| Crystal | Space group | System | Method | Remark | Result | experiment |
|---|---|---|---|---|---|---|
| HfZrSn2S8 | P2/m | - | SCAN+rVV10 | - | calculated E_g^dir 0.937 eV | - |
| Tl2Cu2ZrSe4 | C2/m, no. 12 | (001) in-plane biaxial strain of +1%, no out-of-plane cell relaxation | HSE06 | - | calculated E_g^dir 1.012 eV | - |
| Ga5Al3As8 | Cm | at 2 GPa | LDA | - | calculated E_g^dir 0.939 eV | - |
| HP-clinoenstatite magnesium metasilicate | - | - | r²SCAN | - | calculated E_g^dir 5.692 eV | MgSiO3 (enstatite, Pbca): band gap = 8.8 eV (300 K, normal-incidence specular reflectance) |
| SrAg2SeTe | P3m1, no. 156 | +1.5% biaxial strain parallel to (10-10) | HSE06 | - | calculated E_g^dir 1.108 eV; energy relative to the unstrained structure 2.795 meV per atom; average in-plane normal stress (+ tensile, − compressive) 1.083 GPa | - |
| C8H2Cl4O4 | C2/m, no. 12 | - | HSE06+D3 | - | calculated E_g^dir 4.769 eV; directionally averaged hole effective mass (harmonic mean) 4.365 m_e | - |
| LuGaB2O6 | R-3 | +1.5% biaxial strain in the (0001) plane | HSE06 | - | calculated E_g^dir 6.865 eV | - |
| Zn4AlGaO7 | P63/mmc, no. 194 | (0001) in-plane biaxial strain of +3%, no out-of-plane cell relaxation | HSE06 | - | calculated E_g^dir 2.892 eV | - |
| HfZrTi2Se8 | - | freestanding sheet, in-plane uniaxial ε = -0.5%, ⊥ shortest lattice translation | r²SCAN | - | calculated E_g^dir 0.215 eV | - |
| Cu2CdSiSe2Te2 | Fmm2 | -2.25% biaxial strain in the (100) plane, other dimensions held | r²SCAN | - | calculated E_g^dir 0.641 eV | - |
| orthorhombic silicon(IV) selenide | - | -3% biaxial strain parallel to (001) | HSE06@PBE | - | calculated E_g^dir 2.784 eV | - |
| C7H7FO4 | P-1, no. 2 | - | HLE17 | - | calculated E_g^dir 3.191 eV | - |
| Pb2SnZnS4 | Pm | at 2 GPa | LDA | - | calculated E_g^dir 1.298 eV | - |
| SbInO3 | Pnma, no. 62 | - | evGW0@r2SCAN | - | calculated E_g^dir 3.223 eV | - |
| barium metaniobate | Pmma, no. 51 | +1.6% biaxial strain parallel to (010) | HSE06 | - | calculated E_g^dir 3.868 eV | unstrained BaNb2O6 (C2221): band gap = 3.77 eV (powder, diffuse reflectance) |
| Ba2AlSnP | P21/m, no. 11 | - | r²SCAN | - | calculated E_g^dir 0.564 eV | - |
| HgMg3Se3Te | P3m1, no. 156 | - | HSE06 | - | calculated E_g^dir 1.287 eV | - |
| SiTe | C2 | -0.5% uniaxial strain along [100] | HISS | - | calculated E_g^dir 1.360 eV | - |
| GaBN2 | P3m1, no. 156 | -2% biaxial strain parallel to (0001) | HSE06 | - | calculated E_g^dir 4.584 eV; directionally averaged hole effective mass (harmonic mean) 0.713 m_e | - |
| BN | F-43m | +2.4% shear strain between [110] and [001] | optB88-vdW | - | calculated E_g^dir 8.609 eV | BN (hexagonal (layered), P63/mmc): smallest direct gap = 6.42 eV (film, 300 K, photocurrent excitation spectroscopy) |
| Sr12Si3GeO4 | Pm | +1.5% uniaxial strain along [001] | r²SCAN | - | calculated E_g^dir 0.652 eV | - |
| Mg2PbZnTe4 | Pm | +0.5% uniaxial strain along [100] | evGW0@r2SCAN | - | calculated E_g^dir 2.271 eV; median energy of optical transitions 5.146 eV | - |
| BaBi2Ga2O7 | R32 | - | HSE06 | - | calculated E_g^dir 4.695 eV | - |
| LiO2Br | P42/ncm, no. 138 | - | DD-RSH-CAM | - | calculated E_g^dir 4.993 eV | - |
| monoclinic benzene (C6H6) | P21/c | at 0.5 GPa | HSE06+D3 | - | calculated E_g^dir 5.399 eV | - |
| Al4BPAs4 | Imm2, no. 44 | - | GW (G0W0@r2SCAN) | - | calculated E_g^dir 1.519 eV | - |
| H2TeNF5 | P21, no. 4 | - | evGW@r2SCAN | - | calculated E_g^dir 8.306 eV | - |
| Pb4CdTe5 | C2/m | at 1.5 GPa | HSE06 | - | calculated E_g^dir 1.351 eV | - |
| Al2F3 | C2/m | - | HSE06 | doubtful | calculated E_g^dir 0.901 eV | - |
| C4F6 | R-3m, no. 166 | P = 4.5 GPa | r2SCANh | - | calculated E_g^dir 7.223 eV | - |
| NaAuCl4 | C2/c | - | HSE06 | - | calculated E_g^dir 2.947 eV | - |
| C4H20Al4Cl2P2O6 | P-1, no. 2 | - | SCAN | - | calculated E_g^dir 2.470 eV | - |